Crystal & Space group & Case & Functional & Result & expt. \\
\hline
rock-salt titanium(IV) carbide & - & -1.5% strain applied along the [111] axis & MEAM (force field) & average volume per atom 10.7 A^3/atom & unstrained TiC (Fm-3m): volume = 10.13 Å³/atom (diffraction) \\
NaI & Fm-3m & - & HSE06 & calculated band gap 4.77 eV & band gap = 5.9 eV (at an uncertain temperature) \\
perovskite Ti3AlC & - & - & r2SCAN & average volume per atom 14.5 A^3/atom & - \\
ordered Al0.75In0.25P & P-43m, No. 215 & - & GFN1-xTB (tight binding) & average volume per atom 22.7 A^3/atom & - \\
NiAs-type magnesium selenide & - & - & PBEsol & enthalpy of formation -1.25 eV/atom & MgSe (NaCl type (B1), Fm-3m): formation enthalpy = -272 kJ/mol (298 K) \\
CsCl-type ruthenium monoaluminide & - & - & PW91 & mean density of states in a window of roughly ±0.4 eV centred on E_F 0.744 states/eV per atom & - \\
Heusler TiCu2Al & - & at 8 GPa & PBEsol & average volume per atom 12.6 A^3/atom & TiCu2Al (Fm-3m) at ambient pressure: volume = 13.66 Å³/atom (diffraction) \\
CaPt5 & P6/mmm, No. 191 & - & PBEsol & C33 404.9 GPa; C44 79.13 GPa; Poisson's ratio from the Hill-averaged bulk and shear moduli 0.309; longitudinal wave velocity of the polycrystalline aggregate 4.404 km/s; v_t (polycrystal) 2.314 km/s; Debye characteristic temperature from elastic data 295.0 K & - \\